formula, symmetry, system, functional, calculated smallest direct gap [eV], lab value
Bi2Sb2Se3Te3, Cm, "sheet, 3 layers", RPBE+D3, 0.301, -
Sc2AlN3 (scandium aluminum nitride), C2/m, -, DFT-PBE, 1.294, -
Ge2PbSi(11-20) surface, R3m, t_film = 4.2 Å, DFT-PBE, 0.626, -
O4SiSn(010) surface, Cmmm, t_film = 12.9 Å, DFT (LDA), 1.764, -
CdZnSe2 (cadmium zinc selenide), P3m1, "(11-20)-oriented surface, t_film = 6.2 Å", GLLB-SC, 3.429, "bulk CdZnSe2 (alloy, F-43m): band gap = 2.1 eV (experimental value quoted from Adachi's 2009 compilation)"
MgZnF4 (magnesium zinc fluoride), Cmmm, "(100)-oriented surface, t_film = 13.4 Å", HSE06@PBE, 6.680, -
PbFCl-type OSZr(100) surface, -, t_film = 7.2 Å, DFT (LDA), 1.837, -
AsGa2P, P3m1, -, DFT-PBE, 0.700, "GaP0.5As0.5 (alloy, F-43m): smallest direct gap = 2.04 eV (polycrystal, 1e+17 carriers per cm³, 300 K, electroreflectance)"